Crystal, Symmetry, Case, Method, Remark, Result, experimental value
CaZnP, C2/m, -, mBEEF, -, volume 21.6 Å3/atom, -
GePb₄C, "Cm, monoclinic", -, mBEEF, -, formation energy per atom 0.54 eV/atom, -
Pt₃Cd, "P6̄m2, hexagonal", -, HSEsol, -, calculated VBM–CBM gap 0.00 eV, -
ZrSSe, "P3m1, trigonal", -, PET-OMAD-S+D3(BJ) (machine-learned potential), -, formation energy per atom -1.51 eV/atom, -
tetragonal scheelite bismuth orthovanadate, "I4₁/a, tetragonal", biaxially strained by -1.5% in the (110) plane, PBEsol, without LO-TO splitting, highest-frequency Γ mode without LO–TO splitting 815 cm^-1, "unstrained BiVO4 (C2/c): highest zone-centre phonon 831 cm⁻¹ (295 K, Raman scattering)"
LaSnSbS₆, "P312, trigonal", -, DD-RSH-CAM, -, calculated VBM–CBM gap 1.87 eV, -
WCo₃AlCu, "I4/mmm, tetragonal", -, r2SCAN, doubtful, volume 11.9 Å3/atom, -
Li₂YSbTe₂Se₂, "P2/m, monoclinic", -, PBEsol, doubtful, mean high-frequency relative permittivity 11.37; orientationally averaged refractive index in the long-wavelength limit 3.372, -
Ti2Ge5C7, R3m, -, PBEsol+DMFT, -, calculated VBM–CBM gap 0.89 eV, -
Sr₄SnTe₅, "I4/mmm, tetragonal", +1.5% [001] uniaxial strain, r2SCAN, -, elastic strain energy 2.026 meV/atom; longitudinal stress in uniaxial tension (+) or compression (−) 1.142 GPa, -
ordered Sc₀.₅Al₀.₅N, "R3m, rhombohedral", at 12 GPa, PET-OMAD-S (machine-learned potential), -, average κ_L at 300 K 86.23 W/mK; lattice thermal conductivity perpendicular to the c axis at 300 K 102.4 W/mK; κ_ph ∥ c at 300 K 53.97 W/mK; orientation-averaged phonon thermal conductivity at 300 K for isotopically pure material 86.31 W/mK, -
Pt2NiGa, P4/mmm, -, optB88-vdW, -, mean density of states in a window of roughly ±0.2 eV centred on E_F 0.806 states/eV per atom; ⟨v_F⟩ 2.865 10⁵ m/s; DOS spin polarization near E_F -17.84 %; largest local spin magnetic moment μ_spin 0.449 μB, -